indium (space group I4/mmm, No. 139)
functional: r²SCAN-L
cell volume per atom: 26.9 Å³/atom
experiment: volume = 25.49 Å³/atom (diffraction)

Sb2Ga2STeSe4 (space group Cm, No. 8)
functional: r²SCAN+D3(BJ)
cell volume per atom: 25.5 Å³/atom

CuIn (space group I4/m)
functional: PBEsol
cell volume per atom: 18.5 Å³/atom

Sc4Ta3NbO16 (space group C2)
functional: r²SCAN
cell volume per atom: 11.7 Å³/atom

Cs4Sn2BrCl3I4 (space group C2/m)
functional: PBEsol
cell volume per atom: 42.1 Å³/atom

ZrAg5 (space group C2/m, No. 12)
functional: r²SCAN
cell volume per atom: 18.0 Å³/atom

W2Cr4GeSi (space group P4/mmm)
functional: PBEsol
cell volume per atom: 12.8 Å³/atom

Mo4CoNi3Ge4 (space group Pm)
functional: r²SCAN
cell volume per atom: 13.4 Å³/atom

scandium monogermanide (space group P21/m, No. 11)
functional: r²SCAN
cell volume per atom: 19.1 Å³/atom

YAg2In (space group Fm-3m)
functional: r²SCAN+rVV10
cell volume per atom: 20.7 Å³/atom
experiment: volume = 20.66 Å³/atom (diffraction)

Cr6N2AsP (space group I-42m, No. 121)
functional: PBEsol
remark: doubtful
cell volume per atom: 10.6 Å³/atom

CoPTe (space group P213, No. 198)
functional: r²SCAN
cell volume per atom: 16.5 Å³/atom

germanium disulfide (space group Fdd2, No. 43)
functional: PBEsol
cell volume per atom: 27.5 Å³/atom
experiment: volume = 24.82 Å³/atom (diffraction)

Ba3AlO (space group Pm-3m, No. 221)
functional: PBEsol
cell volume per atom: 31.2 Å³/atom

Rb2SnBrCl5 (space group I4mm)
functional: PET-OMat-S+D3(BJ) (machine-learned potential)
cell volume per atom: 30.0 Å³/atom

Ba2HoNbO6 (space group Fm-3m)
functional: PBEsol
cell volume per atom: 14.8 Å³/atom